Simulation summary

HSE06+D3 run on Ag2CdSiTe4 [I-4] finished: atomic volume = 30 A^3/atom
r2SCANh run on Zn16TaNb7N24 [Pm] finished: atomic volume = 13 A^3/atom
the study of doping limits (r2SCAN, against HSE06's band edges) run on Zn(NO3)2 [Pa-3] finished: EC − EF at the n-type doping limit = 2.23 eV, EF − EV at the p-type doping limit = 1.23 eV
r2SCAN+U run on MgCoGe2O6 [C2/c] finished: bulk modulus = 133 GPa
r2SCAN+rVV10 run on Li3Ga2 [R-3m] finished: shear modulus = 40 GPa, Young's modulus = 92 GPa
r2SCAN run on Nd4Cu2O7 [C2/m] finished: ΔHf = -2.9 eV per atom
r2SCAN run on Li5ScO4 [P2/m] finished: magnetic moment per atom = 0.0 μB/atom
r2SCAN+rVV10 run on BaGa [R-3m] finished: volumetric mass density = 4.46 g/cm³, E_compound − E_competing phases = 18 meV per atom, cohesive energy Ec = 3.11 eV per atom, DOS(EF) = 0.31 per eV per atom
HSE06 run on ordered Mg0.25Cd0.75O [P-43m] finished: magnetic moment per atom = 0.0 μB/atom
r2SCAN run on TaPt2 [Immm] finished: atomic volume = 16 A^3/atom [experimental value: TaPt2 (Cmcm): volume = 15.90 Å³/atom (diffraction)]
r2SCAN+rVV10 run on Y3GaN [Pm-3m] finished: atomic volume = 21 A^3/atom
r2SCAN run on face-centered tetragonal In finished: atomic volume = 26 A^3/atom [experimental value: volume = 26.02 Å³/atom (diffraction)]
HSE06 run on Mg7Al8SnO8N8 [P1] finished: magnetic moment per atom = 0.0 μB/atom
r2SCAN run on (01-12) CaSiF6 surface [R-3] finished: ionization potential = 9.5 eV
r2SCAN run on ordered MgSe0.2S0.8 [I4/mmm] finished: ΔHf = -1.6 eV per atom
r2SCAN run on LiScSi2O6 [C2/c] finished: calculated smallest valence-to-conduction band separation at the same k-point = 5.76 eV